DFT results

Compound  Space group  System  Method  Remark  Result  expt.
In4GaSb4As  Imm2  -  DFT-LDA  -  calculated E_gap 0.00 eV  -
TiTa2Al9  C2/m  -  SevenNet-0 (machine-learned potential)  -  volume per atom 16.0 Å³ per atom  -
RhCuAl4  I422  (100) slab, 6.0 Å thick  GGA-PBE  -  surface energy γ 1.51 J m-2  -
GaBP2  P3m1  -  DFT-LDA  doubtful  calculated widest band gap in the vicinity of the Fermi level 0.365 eV; calculated energy of the lowest unoccupied state relative to the highest occupied state 0.365 eV  -
InCu3O2  R-3m  (0001) slab, 9.7 Å thick  GGA-PBEsol  -  mean NN distance 1.926 angstrom; film thickness (nucleus to nucleus) 8.060 angstrom; shortest interatomic contact 1.829 angstrom  -
In2Ga3As5  Cm  -  HSE  -  calculated E_gap 0.81 eV  Ga0.6In0.4As (alloy, F-43m): band gap = 0.9 eV (polycrystal, direct, n-type, extrapolated to 0 K, optical absorption)
D019 Fe3Ga  P63/mmc  (0001) surface, 4.1 Å film  GGA-PBE  -  net spin moment 1.77 μB/atom  -
Ge7Si5  P3m1  phosphorus at the silicon position (site 5 of 5), dopant: P, 20%  GFN1-xTB (tight binding)  -  calculated energy of the lowest unoccupied state relative to the highest occupied state 0.000 eV  -
ZrTa2Si6  C222  neutral vacancy on the tantalum sublattice, 36-atom supercell, referenced to the pure elements  PET-OMat-S (machine-learned potential)  -  ΔE_f 4.00 eV  -
Au  Fm-3m  -  GGA-PBEsol  -  volume per atom 17.1 Å³ per atom  volume = 16.88 Å³/atom (293 K, diffraction)
MgGeN2  P3m1  -  HSE06@PBE  -  calculated E_gap 1.48 eV  MgGeN2 (Pna21): band gap = 4.28 eV (film, optical transmittance)
Ta2NbN3  P-62m  (10-10) slab, 17.7 Å thick  GGA-PBE  -  vacuum work function 4.45 eV  -
Na6Cl5I  Cmmm  neutral vacancy on the sodium sublattice (site 1 of 4), 24-atom supercell  PBE+D4  -  total magnetization of the cell 1 Bohr magnetons; maximum site-projected spin moment 0.355 Bohr magnetons  -
RbMgCl3  P6_3/mmc  -  GGA-PBE  -  ρ 2.545 g/cm3; mean NN distance 2.735 angstrom; unit-cell edge length a 7.227 angstrom; lattice parameter c 6.235 angstrom; average distance between Rb and its 12 nearest neighbours 3.715 angstrom  RbMgCl3 (6H, P63/mmc): density = 2.77 g/cm³ (single crystal)
InGaAlP3  P3m1  (11-20) surface, 4.0 Å film  PBE+D3  -  conduction band minimum below the vacuum level 3.72 eV  -
FeB-type YNi  -  -  SevenNet-l3i5 (machine-learned potential)  -  volume per atom 20.3 Å³ per atom  volume = 20.34 Å³/atom (diffraction)
HfTaC2  P-4m2  -  DFT-LDA  -  mean density of states in a window of roughly ±0.4 eV centred on E_F 0.336 states/eV per atom; excess enthalpy over a mechanical mixture of F-43m HfC and F-43m TaC -37.57 meV per atom; polycrystalline shear modulus in the Voigt-Reuss-Hill approximation 69.47 GPa; polycrystalline Young's modulus (Hill) 188.2 GPa  HfTaC2 (alloy, Fm-3m): Young's modulus = 523.8 GPa
cubic LiI  -  (110) slab, 4.2 Å thick  RPBE  -  conduction band minimum below the vacuum level 1.98 eV  LiI (Fm-3m): electron affinity = 1.4 eV
In2PSb  P3m1  -  GGA-PBEsol  -  unit-cell edge length a 4.367 angstrom; lattice parameter c 7.219 angstrom  -
Cd3F2Br3Cl  Fmm2  -  GGA-PBEsol  doubtful: the cell and its end members may not have kept one structure  excess enthalpy over a mechanical mixture of I4/mmm Cd3F2Br4 and I4/mmm Cd3F2Cl4 0.544 meV per atom  -
ZrPtSe3Te  P3m1  neutral zirconium self-interstitial, 24-atom supercell  r2SCAN+D3(BJ)  -  maximum change in position of a host atom 2.855 angstrom  -
WSSe  P-3m1  -  GGA-PBE  doubtful: it includes the strain energy of another functional's geometry  formation enthalpy -0.66 eV/atom  -
Li4AlGa3O8  C2  -  GGA-PBEsol  -  conduction-band effective mass 0.42 m_e  -
ordered MoS0.75Te1.25  Pm  bromine at the sulfur position (site 1 of 3), site fraction 1/6  rev-vdW-DF2  -  unit-cell edge length a 5.864 angstrom; cell length b 3.402 angstrom; lattice parameter c 13.89 angstrom; ⟨d⟩ from the doped site to its 3 NNs 2.628 angstrom; relative variation of the volume per atom 0.677 %  -
ordered Zr0.25Ti0.75O2  C222  -  PBE+U  -  volume per atom 12.7 Å³ per atom  -
GaSe  P63/mmc  (10-10) surface, 13.1 Å film  MS2  -  vacuum work function 4.88 eV  GaSe (P-6m2): work function = 5.2 eV (ultraviolet photoemission in ultrahigh vacuum)
NaAlSi  P4/nmm  Zn substituting for Al, under +0.75% of biaxial strain in the (001) plane, 1 in 8  GGA-PBEsol  -  substitution energy 0.26 eV  -
ThTe2I2  C2/m  sheet, 3 layers  r2SCAN+rVV10  -  ionization potential (IP) 5.63 eV  -
CuGaSeTe  Cc  -  MACE-MPA-0 (machine-learned potential)  without LO-TO splitting  ω_max(Γ) 211 cm⁻¹  -
RbNaF2  R-3m  neutral F vacancy, 28-atom cell  GGA-PBE  -  total magnetization of the cell 0.926 Bohr magnetons; maximum site-projected spin moment 0.020 Bohr magnetons  -
LiH  Fm-3m  (110) surface, 14.1 Å film  LAK  -  ionization potential (IP) 4.71 eV  -
Mo4S3Se4Te  Pm  As substituting for Se (site 4 of 4), 1 in 8  PBE+rVV10L  doubtful: it includes the strain energy of another functional's geometry  substitution energy 1.40 eV  -